Computed values

[AM05] bismuth antimonide (P2/c), (001) in-plane biaxial strain of -1%: V/N = 32.9 Å3/atom
[r2SCAN meta-GGA] Mg3SeTe2 (C222): calculated bandgap energy = 1.84 eV
[DFT (PBEsol)] LiPdGa2 (Fm-3m), (001) in-plane biaxial strain of +1.6%: min. optical phonon freq. at Γ (imag. as negative) = 141.2 cm-1
[EAM (force field)] W4Mo3 (Fmm2), (001) in-plane biaxial strain of -0.5%: elastic strain energy = 1.296 meV/atom, average in-plane normal stress (+ tensile, − compressive) = -2.653 GPa
[HSE06 hybrid DFT] ordered Ca0.5Ba0.5TiO3 (P4/mmm), lattice fixed to that of CaPbTi2O6: calculated bandgap energy = 3.20 eV
[HSE06@PBE] ordered In0.5GaAl0.5O3 (R3), (0001) in-plane biaxial strain of +0.5%: calculated smallest direct gap = 4.021 eV
[vdW-DF-cx] Na2ReMoO6 (R-3): average DOS within approximately ±0.2 eV of the Fermi level = 0.269 states/eV per atom
[DFT (PBE)] WOS (Cmmm), ε_[100] = +2%, uniaxial: V/N = 14.7 Å3/atom
[DFT (PBEsol)] Ti3Ni3Al2 (Pm), +1% uniaxial strain along [001]: longest Ti–X distance (X = first-shell neighbor) = 3.110 angstrom, mean transverse normal strain = -0.272 %
[DFT-LDA] Mn2Co4GeSb (R-3m): cell length a = 4.052 angstrom, unit-cell edge length c = 19.90 angstrom, D_calc = 9.507 g/cm^3, ⟨d_NN⟩ = 2.415 angstrom
[r2SCAN meta-GGA] Y3TlZnP4 (P-43m), at 3 GPa: V/N = 28.3 Å3/atom
[rSCAN] Ti4W3IrSi8 (Pm), at 8 GPa (remark: doubtful: it relaxed to a cell whose proportions differ from the given one's by over 8%): V/N = 13.7 Å3/atom
[PW91] ordered Ga0.8Al0.2P0.4As0.6 (R3m): V/N = 22.8 Å3/atom
[PET-MAD-S 1.6 (machine-learned potential)] rocksalt lithium bromide, at 3 GPa: V/N = 18.7 Å3/atom; vs observed: LiBr (Fm-3m) at ambient pressure: volume 20.81 Å³/atom (diffraction)
[DFT (PBE)] Ta3AlC2 (P63/mmc), +3.6% biaxial strain in the (0001) plane: calculated bandgap energy = 0.00 eV
[HSE06 hybrid DFT] ordered Cd0.5Zn0.5S0.5Se0.5 (R3m): calculated bandgap energy = 2.38 eV; vs observed: Cd0.5Zn0.5S0.5Se0.5 (wurtzite, P63mc): band gap 2.43 eV (film, 300 K, optical transmission)
[vdW-DF-C09] MgCdSe2 (P3m1): V/N = 27.6 Å3/atom
[WC] PbCaHf2O6 (I-42m) (remark: doubtful: it includes the strain energy of another functional's geometry): formation energy from the elements = -3.19 eV/atom
[DFT (PBE)] GeSi3C3Sn (Pmm2), ε_[100] = +1.5%, uniaxial: V/N = 13.9 Å3/atom
[DFT (PBEsol)] BiFeO3 (R3m), at 2.5 GPa (remark: doubtful): net magnetic moment μ = 0.54 Bohr magnetons per atom; vs observed: BiFeO3 (perovskite): saturation moment per atom 0.01 μB (in a saturating field, 5 K, weak ferromagnetism of canted antiferromagnet, epitaxial film, SQUID magnetometry)
[r2SCAN meta-GGA] Ba2TiRuO6 (P4/mmm), (001) in-plane biaxial strain of -3%: average DOS within approximately ±0.2 eV of the Fermi level = 0.161 states/eV per atom, spin polarisation in the vicinity of the Fermi level = -11.44 %, maximum site-projected spin moment = 1.251 Bohr magnetons
[DFT (PBEsol)] LiBiCl6 (R-3), +1% uniaxial strain along [0001]: mean transverse normal strain = -0.391 %
[HSE06 hybrid DFT] Mn2VSbSe5, nanosheet: net magnetic moment μ = 1.33 Bohr magnetons per atom
[DFT (PBEsol)] La4FeCuO8 (Cmmm), (010) in-plane biaxial strain of +1.6%: cell length a = 5.706 angstrom, b lattice parameter = 12.37 angstrom, unit-cell edge length c = 5.707 angstrom, D_calc = 6.622 g/cm^3, ⟨d_NN⟩ = 2.183 angstrom, shortest bond length from Fe to its first coordination sphere = 1.897 angstrom
[DFT (PBEsol)] ordered Ta0.6Nb0.4C (Cm): V/N = 11.3 Å3/atom
[MACE-MPA-0 (machine-learned potential)] ordered Sr0.5Ca0.5CdO2 (P4/mmm): V/N = 15.4 Å3/atom
[PET-OMAD-S (machine-learned potential)] orthorhombic perovskite BTO: V/N = 12.8 Å3/atom; vs observed: volume 12.87 Å³/atom (diffraction)
[DFT (PBEsol)] monoclinic Cu2GeS3 (Cc): V/N = 17.9 Å3/atom
[CHGNet 0.3.0+D3(BJ) (machine-learned potential)] HfZrO4 (P21), -1.2% biaxial strain in the (001) plane: elastic strain energy = 2.890 meV/atom, average in-plane normal stress (+ tensile, − compressive) = -3.533 GPa
[r2SCAN+D3(BJ)] ordered AlP0.5As0.5 (R3m), +2.4% biaxial (0001) strain at constant perpendicular cell length: calculated bandgap energy = 1.81 eV
[r2SCAN meta-GGA] Hg3V5O14 (P31m): maximum site-projected spin moment = 0.400 Bohr magnetons
[DFT-LDA] CoCu (Pm-3m) (remark: doubtful: it includes the strain energy of another functional's geometry): total energy with respect to the P-6m2 structure = 108.1 meV/atom